Simulation summary

rSCAN predicts that Pt2TiSe4Te2 (C2/m, No. 12) (remark: doubtful: the gap is so narrow that the bands may be crossed or inverted) has a calculated smallest valence-to-conduction band gap at the same k-point of 0.237 eV. PBE0 predicts that Ni3TeO6 (R3, No. 146) has a net spin moment of 0.20 μB per atom. rigid-ion Morse (force field) predicts that geikielite (TiMgO3) has a relative energy E_rel (reference: C2/m structure) of -46.63 meV/atom. DFT-PBE gives ordered Mg0.8Zn0.2O (R-3m, No. 166) (under biaxial strain of -3% in the (10-10) plane) a calculated smallest valence-to-conduction band gap at the same k-point of 3.484 eV. non-SCC DFTB (tight binding) gives SiO2 (Ima2, No. 46) (under biaxial strain of -3.6% in the (001) plane) a mean atomic volume of 15.5 Å^3/atom. In experiments on unstrained SiO2 (P3221), the volume is 12.58 Å³/atom (298 K, diffraction). HSEsol gives a two-dimensional crystal of zirconium selenide (ZrSe2) a calculated smallest valence-to-conduction band gap at the same k-point of 1.826 eV. DFT-PBEsol predicts that PbFe2HfO6 (R3) (remark: doubtful) has a directionally averaged hole effective mass (harmonic mean) of 2.108 m_0. DFT-PBE predicts that Ti3VO8 (P2/m) has a density of states within about 0.4 eV of the Fermi energy of 0.242 states/eV per atom, a DOS spin polarization near EF of 92.93 % and a largest on-site spin moment of 0.957 μB. GFN1-xTB (tight binding) predicts that indium phosphide (InP) (under biaxial strain of -1.5% in the (001) plane) (remark: without LO-TO splitting) has a highest phonon wavenumber at q = 0 (without LO–TO splitting) of 341 1/cm. In the lab, unstrained InP (zincblende, F-43m) shows a highest zone-centre phonon of 308.2 cm⁻¹ (4.2 K, quoted from earlier work). HSEsol gives stannite SnZnCu2Se4 (under biaxial strain of +0.5% in the (100) plane) (remark: doubtful: it includes the strain energy of another functional's geometry) an energy difference ΔE with respect to the unstrained lattice of 2.185 meV/atom. PET-MAD-S 1.6 (machine-learned potential) gives ordered NiSi0.75Ge0.25 (Pm, No. 6) (under uniaxial strain of +2% in the [100] direction) an energy difference ΔE with respect to the unstrained lattice of 1.764 meV/atom and a σ (uniaxial, tension positive) of 2.295 GPa. DFT-PBE gives Y2CdO4 (I4/mmm) (at 4 GPa) (remark: doubtful: the gap is so narrow that the bands may be crossed or inverted) a calculated smallest valence-to-conduction band gap at the same k-point of 0.669 eV. DFT-PBEsol predicts that LaNi2Sn2 (I4/mmm) has a density of states within about 0.2 eV of the Fermi energy of 0.758 states/eV per atom. SevenNet-0 (machine-learned potential) gives vanadium nickel silicide (VNiSi) (F-43m, No. 216) a vL (polycrystal) of 6.313 km s⁻¹, a polycrystalline transverse sound velocity of 2.651 km s⁻¹ and a θD from elastic constants of 374.1 K. DFT-PBE predicts that copper germanide (CuGe2) (I4/mmm, No. 139) (remark: doubtful: it includes the strain energy of another functional's geometry) has an E_form of 0.30 eV atom⁻¹. GW (G0W0@PBE) predicts that cubic AlLaO3 has a calculated smallest valence-to-conduction band gap at the same k-point of 4.928 eV. Measurements on AlLaO3 (R-3c) find a band gap of 5.6 eV (single crystal, optical measurement).